HSE06 predicts that the (110) surface of CaZnP (C2/m) (7.4 Å film) has a calculated band gap of 0.24 eV.
HSE06 gives a (10-11)-oriented surface of NiSn (P6/mmm) (t_film = 8.3 Å) a calculated band gap of 0.00 eV.
PBEsol predicts that a (110)-oriented surface of AuCu2Zn (Pmm2) (t_film = 8.7 Å) has a calculated band gap of 0.00 eV.
HSE06 predicts that Li2AlPt3Pd6 (C2/m) has a calculated band gap of 0.00 eV.
HSE06 predicts that a (100)-oriented surface of NbVB (I4/mmm) (t_film = 8.2 Å) has a calculated band gap of 0.00 eV.
GW (G0W0 from HSE06) predicts that RbLiCdS2 (F222) has a calculated band gap of 3.72 eV.
HSE06 gives a (001)-oriented surface of HfNb2Mo8 (C2/m) (t_film = 13.7 Å) a calculated band gap of 0.00 eV.
HSE06 gives a (110)-oriented surface of PtPd3Au2 (P4/mmm) (t_film = 11.9 Å) a calculated band gap of 0.00 eV.
HSE06 predicts that a (110)-oriented surface of Sc5SiS4 (I4/m) (t_film = 17.5 Å) has a calculated band gap of 0.00 eV.
HSE12s gives a (100)-oriented surface of BaSrRhO3 (C2/m) (t_film = 19.6 Å) a calculated band gap of 0.00 eV.
HSE06 predicts that a (001)-oriented surface of WIr3 (Pmmn) (t_film = 9.6 Å) has a calculated band gap of 0.00 eV.
HSEsol gives ZrPd5Zn4 (P4/mmm) a calculated band gap of 0.00 eV.
HSE06 gives a (001)-oriented surface of BeTl2GeTe4 (I-42m) (t_film = 13.1 Å) a calculated band gap of 0.80 eV.
v2-sregTM gives Al4GaN3As2 (P1) a calculated band gap of 1.27 eV.
HSE06 predicts that the (110) surface of IrRhAl2 (Fm-3m) (6.3 Å film) has a calculated band gap of 0.00 eV.
r2SCAN predicts that the (100) surface of Sc2NiIn2Sn4 (Cmmm) (6.3 Å film) has a calculated band gap of 0.00 eV.
LDA predicts that a (100)-oriented surface of LaPtAlSi2 (I4mm) (t_film = 13.0 Å) has a calculated band gap of 0.00 eV.
vdW-DF2 predicts that a (010)-oriented surface of Cd2ZnTe3 (Cc) (t_film = 6.7 Å) has a calculated band gap of 1.30 eV.
HSE06 predicts that a (10-10)-oriented surface of HfPo (P6_3/mmc) (t_film = 6.4 Å) has a calculated band gap of 0.40 eV.
HSE03 predicts that TiNb4 (I4/m) has a calculated band gap of 0.00 eV.
PBEsol predicts that Ti4InN2S (Amm2) has a calculated band gap of 0.00 eV.
r2SCAN+SOC gives a (10-11)-oriented surface of YAlSi2 (P-3m1) (t_film = 6.7 Å) a calculated band gap of 0.00 eV.
r2SCAN gives a (010)-oriented surface of Ge4S2SeTe (P2_1/m) (t_film = 3.9 Å) a calculated band gap of 0.99 eV.
mBEEF gives RbLi2F3 (Immm) a calculated band gap of 8.44 eV.
r2SCAN predicts that Pt2Pd8Bi (C2/m) has a calculated band gap of 0.00 eV.
WC gives AgAlS2 (P3m1) a calculated band gap of 1.67 eV. In experiments on AgAlS2 (chalcopyrite, I-42d), the band gap is 3.13 eV.
HSE06 gives orthorhombic Cr2B a calculated band gap of 0.00 eV. When it is measured, the band gap is 0 eV (a metal, no gap).
HISS gives Ti2Ni3Cu3 (R32) a calculated band gap of 0.00 eV.
HSE06 predicts that HgIn2PbCl4 (C2/m) has a calculated band gap of 1.54 eV.
HSE06+D3 predicts that ScOCl (Pmmn) has a calculated band gap of 6.03 eV.
BEEF-vdW predicts that a (010)-oriented surface of TaRuSi (Pnma) (t_film = 3.8 Å) has a calculated band gap of 0.00 eV. When bulk TaRuSi (oI36, Ima2) is measured, the band gap is 0 eV (a metal, no gap).
HISS predicts that a (100)-oriented surface of Cd4HgSSe4 (Imm2) (t_film = 8.6 Å) has a calculated band gap of 2.35 eV.